Simulation summary

Formula & Space group & Case & Theory & Remark & Result & measured \\
\hline
hafnium germanate & Cmmm & fixed TiGeO$_{4}$ cell & DFT (PBEsol) & - & avg. NN distance r$_{NN}$ 1.875 angstrom; mean Hf-site bond distance (CN = 6) 2.000 angstrom & - \\
CrNbVN$_{3}$ & P$\bar{6}$2m & - & DFT (PBE) & - & total magnetic moment per atom 0.18 Bohr magnetons per atom & - \\
TiO2(B) & C2/m & -0.8% biaxial strain in the (001) plane & DFT (PBE) & - & lattice constant a 12.18 angstrom; lattice constant b 3.729 angstrom; c-axis length 6.667 angstrom; density 3.661 g/cc; avg. NN distance r$_{NN}$ 1.856 angstrom; min. O–1NN distance 1.774 angstrom & TiO2 (C2/m): a = 12.179, b = 3.741, c = 6.525 Å (powder, diffraction, on the paper's own axes); unstrained TiO2 (TiO2(B), monoclinic, C2/m): density 3.73 g/cm³ \\
In$_{7}$AlN$_{6}$Sb$_{2}$ & Pm & - & PET-OMat-S (machine-learned potential) & without LO-TO splitting & ω$_{max}$(Γ) 660 1/cm & - \\